DFT results

r²SCAN predicts that BaRh(PO₄)₂ (C2/m, No. 12) has a principal component of the electric field gradient at the phosphorus site of -2.41 ×10²¹ V/m² and an EFG asymmetry parameter η at the P site of 0.04. r²SCAN+rVV10 predicts that C₈H₂₀AuClN₄O₂ (C2/c, No. 15) has an electron effective mass along the b axis of 0.86 m_e and an a-axis electron effective mass of 2.2 m_e. r²SCAN predicts that Ho₆Mn₂₃ (Fm3̄m, No. 225) has a ΔE_f of -0.11 eV/atom. r²SCAN gives Hf₅NiSn₃ (P6₃/mcm, No. 193) an interband part of Im ε(ω) at a photon energy of 0.5 eV of 65, an interband part of Im ε(ω) at a photon energy of 0.75 eV of 34, an interband part of Im ε(ω) at a photon energy of 1 eV of 30, an interband part of Im ε(ω) at a photon energy of 1.25 eV of 21, an interband part of Im ε(ω) at a photon energy of 1.5 eV of 16 and an interband part of Im ε(ω) at a photon energy of 2 eV of 15. r²SCAN+rVV10 gives RbPbIrBr₆ (P3̄1c, No. 163) a mean atomic volume of 35.0 Å3/atom. r²SCAN predicts that Ba2Pa2O7 (Imma) has a calculated E_g (direct) of 3.41 eV and a calculated band gap in the presence of spin-orbit coupling of 2.99 eV. r²SCAN predicts that La₆Ti₃S₁₄ (P3, No. 143) has a B/G of 2.19, a longitudinal wave speed c_L of 4.84 km s⁻¹, a transverse wave speed c_T of 2.58 km s⁻¹, an average speed of sound of 2.88 km s⁻¹, a Debye temperature (Θ_D) of 298 K and a glass limit of κ_lat of 0.67 W/mK. r²SCAN predicts that La₂Rh₃AgGe₄ (P4̄m2, No. 115) has an avg. Bader vol. (La) of 21.3 Å³, an avg. Bader vol. (Rh) of 20.4 Å³, an avg. Bader vol. (Ag) of 18.9 Å³ and an avg. Bader vol. (Ge) of 17.3 Å³. r²SCAN predicts that ordered CrMnFeGe₀.₅Si₀.₅ (P4̄m2, No. 115) has a 4s orbital population per Ge atom (occupied states) of 1.4, a barycentre of the filled part of the Ge 4s band referenced to the Fermi energy of -9.66 eV, a 4p orbital population per Ge atom (occupied states) of 3.4, a barycentre of the filled part of the Ge 4p band referenced to the Fermi energy of -3.95 eV, a 3p orbital population per Si atom (occupied states) of 3.4 and a barycentre of the filled part of the Si 3p band referenced to the Fermi energy of -4.16 eV. r²SCAN predicts that Na₃PtH₄ (Cmcm, No. 63) has a mean atomic volume of 14.2 Å3/atom. r²SCAN gives FePd₄Ag₂ (R3̄m, No. 166) a minimum Fe–Pd interatomic distance of 2.61 Å, a closest Ag–Ag contact distance of 2.79 Å and a closest Pd–Pd contact distance of 2.79 Å. r²SCAN predicts that Sr7TiN6 (Pbcn) has an avg. Bader vol. (Sr) of 19.0 Å³, an avg. Bader vol. (Ti) of 8.7 Å³ and an avg. Bader vol. (N) of 20.9 Å³. r²SCAN+rVV10 gives Ba₂GaSnP (P2₁/m, No. 11) a shear modulus of elasticity of 18.7 GPa, a Young's modulus of 47.1 GPa, a transverse contraction ratio of 0.26, a ρ_calc of 4.77 g/cm^3, a B of 32.1 GPa and a universal anisotropic index of 0.55. r²SCAN+rVV10 gives GaBi (Cmcm) a CIELAB lightness L* of 94, an a* value of 0.00, a CIELAB b* (+ yellow, − blue) of 1 and a chroma in the CIE L*a*b* colour space of 1. r²SCAN predicts that In₁₂GeBi₃ (P4/mmm, No. 123) has a Bader partial charge averaged over In sites of 0.11 e, a Bader partial charge averaged over Ge sites of -0.39 e and a Bader partial charge averaged over Bi sites of -0.29 e. r²SCAN+U+rVV10 predicts that C6H18N2O10Te2V2 (P21/c) has a compression modulus of 27 GPa. r²SCAN gives Hf₂RhIr (Cmcm, No. 63) an interband part of Im ε(ω) at a photon energy of 3 eV of 14 and an interband part of Im ε(ω) at a photon energy of 5 eV of 14. r²SCAN+rVV10 gives C12H11Br2NO2 (P-1) a mean atomic volume of 10.5 Å3/atom. HSE predicts that tetragonal Na₃PS₄ (P4̄2₁c, No. 114) has a calculated band gap of 3.38 eV. When it is measured, the band gap is 4.05 eV (powder, UV-vis diffuse reflectance). r²SCAN+rVV10 predicts that Ag₆PaCl₁₂ (R3̄, No. 148) has a mean atomic volume of 24.4 Å3/atom. r²SCAN predicts that CuAuTe₂Se₂ (P2/c, No. 13) has an interband part of Im ε(ω) at a photon energy of 0.5 eV of 13, an interband part of Im ε(ω) at a photon energy of 0.75 eV of 23, an interband part of Im ε(ω) at a photon energy of 1 eV of 30, an interband part of Im ε(ω) at a photon energy of 1.25 eV of 29, an interband part of Im ε(ω) at a photon energy of 1.5 eV of 23 and an interband part of Im ε(ω) at a photon energy of 2 eV of 17. r²SCAN+U predicts that K₂NpI₂Cl₄ (I4/mmm, No. 139) has a modulus of the Np atomic spin moment with SO coupling of 2.74 μ_B. r²SCAN predicts that ScWRu₂ (P4/mmm, No. 123) has a D(E_F) of 0.73 per eV per atom. r²SCAN predicts that FeNiZn₂ (P4/mmm, No. 123) has a CIELAB lightness L* of 77, an a* value of 0.00, a CIELAB b* (+ yellow, − blue) of 4 and a chroma in the CIE L*a*b* colour space of 4.